Crystal & Symmetry & Case & Functional & Remark & Computed minimum vertical band gap [eV] & experiment \\
\hline
GaBNP & C2/m & sheet, 5 layers & r2SCAN+D3(BJ) & - & 2.127 & - \\
(010) SrH$_{2}$PbO$_{2}$Br$_{2}$ surface & Cm & 8.1 Å slab & sX-LDA & - & 3.961 & - \\
AgS$_{2}$ & Fmmm & 2D sheet, 2-layer-thick film & MVS & doubtful: the gap is so narrow that the bands may be crossed or inverted & 0.952 & - \\
(110) potassium fluorogermanate surface & Fm-3m & 5.8 Å slab & HISS & - & 9.737 & - \\
(010) Al$_{5}$As$_{3}$Sb$_{2}$ surface & Imm2 & 10.4 Å slab & SCAN & - & 1.253 & - \\
Pb$_{4}$SnSSe$_{4}$ & C2/m & - & HISS & - & 0.643 & - \\
Sc2InAlN4 & P4mm & (110) surface, 8.9 Å film & hybrid DFT (HSE06) & - & 2.303 & - \\
(11-20) AlB$_{3}$P$_{2}$As$_{2}$ surface & P3m1 & 5.1 Å slab & DFT (r2SCAN) & doubtful: the gap is so narrow that the bands may be crossed or inverted & 0.197 & - \\
(100) Ga$_{3}$Al$_{2}$As$_{2}$Sb$_{3}$ surface & I-4m2 & 6.3 Å slab & hybrid DFT (HSE06) & doubtful: the cells may differ in a second way, such as a distortion that only some of them made, so their differences needn't come from the stated change & 1.016 & - \\
(001) BaTeSe$_{2}$ surface & C2/c & 10.8 Å slab & hybrid DFT (HSE06) & - & 1.349 & - \\
Ca2BiF & P21/c & (001) surface, 10.3 Å film & hybrid DFT (HSE06) & - & 2.138 & - \\
ZnTe & P63mc & - & DFT-PBEsol & - & 1.297 & ZnTe (F-43m): band gap 2.26 eV (298 K) \\
CuSiAsS & R3m & (11-20) surface, 7.5 Å film & v2-sregTM & - & 0.837 & - \\
(010) In$_{3}$BiSe surface & P2$_{1}$/m & 8.9 Å slab & hybrid DFT (HSE06) & - & 0.555 & - \\
Hg2Zn3SeTe4 & R3m & (11-20) surface, 4.4 Å film & N12 & - & 1.827 & - \\
PbO2 & Pnma & (100) surface, 12.2 Å film & hybrid DFT (HSE06) & - & 0.949 & - \\
HfZr$_{2}$TiS$_{8}$ & Pm & 2D sheet, 2-layer-thick film & DFT (LDA) & - & 0.566 & - \\
Ga2BN3 & Imm2 & (100) surface, 7.4 Å film & DFT (r2SCAN) & - & 2.242 & - \\
KTlCl2 & Fm-3m & (110) surface, 5.3 Å film & hybrid DFT (HSE06) & - & 5.034 & - \\
LaPtI & P-3m1 & sheet, 2 layers & HISS & - & 1.592 & - \\
(100) Na$_{2}$TlPO$_{4}$ surface & I-42m & 14.1 Å slab & HISS+SOC & - & 3.675 & - \\
(010) LiVF$_{6}$ surface & C2/m & 10.8 Å slab & HISS & - & 5.417 & - \\
(100) MgLaNO surface & Pca2$_{1}$ & 14.2 Å slab & HISS & - & 2.860 & - \\
(100) CdHg$_{4}$SeTe$_{4}$ surface & Imm2 & 9.1 Å slab & hybrid DFT (HSE06) & - & 1.248 & - \\
(110) GaAl$_{4}$N$_{5}$ surface & I4/m & 18.3 Å slab & vdW-DF3-opt2 & - & 2.487 & - \\
(010) MgPb$_{2}$SnSe$_{4}$ surface & C2/m & 10.4 Å slab & hybrid DFT (HSE06) & - & 0.876 & - \\
(10-10) trimagnesium dinitride surface & P6$_{3}$/mmc & 6.0 Å slab & hybrid DFT (HSE06) & - & 1.368 & bulk Mg3N2 (Ia-3): band gap 2.8 eV \\
K2HfH6 & P-62m & (10-10) surface, 5.4 Å film & DFT-PBEsol & - & 3.166 & - \\
ZnBi$_{2}$F$_{12}$ & P-1 & 2D sheet, 2-layer-thick film & rVV10 & - & 1.973 & - \\
(110) SrCaSn surface & F-43m & 16.3 Å slab & hybrid DFT (HSE06) & - & 0.867 & - \\
In2Ga6Se7S & Cm & sheet, 2 layers & r2SCAN+D3(BJ) & - & 1.881 & - \\
Hf$_{2}$ZrS$_{4}$Te$_{2}$ & C2/m & 2D sheet, 1L & rev-vdW-DF2 & doubtful: the gap is so narrow that the bands may be crossed or inverted & 0.212 & - \\